DFT results

ordered Ta0.75Nb0.25N (Imm2), -0.5% (010) biaxial strain by PET-OMat-S (machine-learned potential) -> volume 11 Å³ per atom
Sc6GeTe3Se2 (C2/m) by DFT-PBEsol -> formation energy -1.4 eV per atom
In5GaN3As3 (Cm) by DFT-PBEsol -> volume 20 Å³ per atom
Ba6SnO8 (Fm-3m), +1.5% (001) biaxial strain by hybrid DFT (HSE06) -> volume 21 Å³ per atom
CaSi2 (P4_332) by DFT-PBEsol (remark: without LO-TO splitting) -> highest zone-center phonon frequency 459 cm⁻¹ [expt.: CaSi2 (layered Zintl phase, R-3m): highest zone-centre phonon 415 cm⁻¹ (powder, Raman spectroscopy)]
trigonal BaSi2 (P-3m1) by vdW-DF-C09 -> density of states within about 0.2 eV of the Fermi level 0.330 states/eV per atom, mean Fermi velocity 5.851 10⁵ m/s
VMo3Se7Te (P3m1) by DFT (LDA) (remark: doubtful: the smearing may have much effect on the result) -> spin polarisation near the Fermi level -4.43 %, largest spin moment on one atom 0.514 μB
KNi4O5F (Cmmm) by DFT (r2SCAN) -> largest spin moment on one atom 1.490 μB
ScSb (P63/mmc) by DFT (r2SCAN) -> elastic constant C13 48.11 GPa, elastic constant C33 137.3 GPa, elastic constant C44 61.21 GPa, Poisson's ratio (Hill average) 0.244, longitudinal speed of sound in a polycrystal 4.906 km/s, transverse speed of sound in a polycrystal 2.854 km/s
Y2PdAu3Ga4 (P-4m2) by r2SCAN+rVV10 -> formation energy -0.7 eV per atom
SrCd5Bi4 (P-3m1) by SCAN -> density of states within about 0.2 eV of the Fermi level 0.249 states/eV per atom
C2N2S (Cmce), lattice fixed to that of C2N2Se by r2SCAN+D4 -> mean electron effective mass 1.48 electron masses
Li3TaO4 (Pmn2_1), under 2.5 GPa by DFT-PBEsol -> hole mass (harmonic mean over directions) 2.085 m_e
UAsSe (P4/nmm) by DFT (r2SCAN) -> bulk modulus 81 GPa [expt.: bulk modulus 99 GPa]
BaCu4As2 (R-3m) by DFT (r2SCAN) -> lattice constant a 4.191 Å, lattice constant c 24.72 Å, density 7.172 g/cm³, mean distance to the nearest neighbour 2.567 Å, shortest distance from Cu to its first shell of neighbours 2.432 Å, longest distance from Cu to its first shell of neighbours 3.096 Å [expt.: a = 4.234, c = 24.475 Å (diffraction)]
PbRhF6 (R-3), lattice fixed to that of SnRhF6 by DFT (r2SCAN) -> density of states within about 0.2 eV of the Fermi level 0.677 states/eV per atom, spin polarisation near the Fermi level -95.75 %, largest spin moment on one atom 0.618 μB
Hf8NiCo3 (P4/mmm) by DFT-PBEsol -> calculated band gap 0.0 eV
MnNiGe (P6_3/mmc) by DFT-PBEsol -> formation energy -0.3 eV per atom
CaCuCl6 (R-3) by DFT (r2SCAN) (remark: doubtful: the average over energy may be far from the value at the Fermi level itself, and can even change the other way) -> density of states within about 0.2 eV of the Fermi level 0.896 states/eV per atom
FeSn2 (Fddd), ferromagnetic order by OFR2 -> calculated band gap 0.0 eV
CsCl-type BaO by DFT (r2SCAN) -> formation energy -2.5 eV per atom [expt.: BaO (Fm-3m): formation enthalpy -133 kcal/mol, or -2.88 eV/atom (298 K)]
C10H22MgN4O16P4 (P-1), under 4 GPa by rVV10 -> calculated smallest direct gap 4.264 eV
Al2Si4S11 (P-1) by HSE06+D3 -> volume 24 Å³ per atom
In4GeTe3 (I4/mmm) by DFT-PBEsol -> calculated band gap 0.0 eV